Ba<sub>3</sub>ZnNb<sub>2</sub>O<sub>9</sub> in P-3m1; HSE; calculated lowest direct bandgap: 4.57 eV; bandgap calculated with spin–orbit coupling (SOC): 4.33 eV
Tl2HgSnTe4 in I-42m; HSE; calculated lowest direct bandgap: 0.81 eV
Li2GeO3 in Cmc21; HSE; calculated lowest direct bandgap: 5.78 eV; bandgap calculated with spin–orbit coupling (SOC): 5.71 eV; crystal density: 3.50 g/cm³; signed distance to the hull of all other phases (positive above): -37 meV atom⁻¹; vs experiment: optical gap = 6.0 eV, density = 3.53 g/cm³ (orthorhombic)
Cs2LiYI6 in Fm-3m; HSE; calculated lowest direct bandgap: 3.98 eV
KCdAs in P63/mmc; r²SCAN+rVV10; calculated lowest direct bandgap: 0.25 eV
TiNBr in R-3m; HSE; calculated lowest direct bandgap: 2.34 eV
zinc-blende ZnSe in F-43m; HSE; calculated lowest direct bandgap: 2.48 eV; vs experiment: band gap = 2.7 eV (zincblende, 298 K)